Formula & Space group & System & Functional & Result & lab value \\
\hline
Sr6CaZr(BO3)6 & R-3 & - & r2SCAN & shear modulus 42 GPa; Young's modulus 104 GPa & - \\
HfTi5C5 & C2/m & neutral C vacancy & r2SCAN & energy of a vacancy of the most electronegative element 1.04 eV; change of the net moment by a vacancy 0.00 μB & - \\
Cr3Si4 & I4/mmm & - & PBEsol & largest atomic moment 1.09 μB; magnetisation 0.00 T; size of the spin polarisation at Fermi level 0.00 %; lead of parallel spins over the best other order -25 meV per magnetic atom & - \\
double perovskite Ca2MgWO6 & - & - & r2SCAN & volume 11.5 Å³ per atom & volume = 11.60 Å³/atom (293 K, diffraction) \\
IrPSe & P213 & - & HSE06 & calculated least direct gap 2.73 eV & - \\
HfZrCoAs & P21/m & (012) surface & r2SCAN & work function 3.90 eV & - \\
YPtSb & F-43m & - & r²SCANh & energy of formation -1.44 eV per atom & - \\
SiB3 & Imma & - & DD-r²SCANH & excess of the least direct gap over the band gap by DD-r2SCANH 0.04 eV & - \\
LiLa(CO3)2 & C2/c & - & r2SCAN & volume 11.3 Å³ per atom & - \\
ikunolite (Bi4S3) & - & - & rev-vdW-DF2 & net moment 0.00 μB per atom & - \\
ScGaO3 & P6_3cm & vanadium-for-Sc substitution & the study of a defect (r²SCAN, against HSE06's band edges) & defect's formation energy in mid-gap, under the growth that favours it 0.05 eV & - \\
zircon-type BiVO4 & - & - & r2SCAN & density 6.26 g/cm³; energy above competing phases -61 meV/atom; cohesive energy 5.17 eV/atom & density = 6.25 g/cm³ (dreyerite, X-ray) \\
SrMg2N2 & P-3m1 & - & a fit to the RPA's screening (on r²SCAN's bands) & inverse range of the screening 1.30 Å⁻¹ & - \\
ZnIn2GeN4 & I-42m & - & r²SCAN+rVV10 & density 6.61 g/cm³; energy above competing phases 45 meV/atom; cohesive energy 3.99 eV/atom & - \\
YbO & Fm-3m & no spin & r²SCANh & calculated band gap 0.00 eV & YbO (Fm-3m): band gap = 0.25 eV (film, optical absorption) \\
Zr5CoSb3 & P6_3/mcm & - & r²SCAN+rVV10 & volume 20.5 Å³ per atom & - \\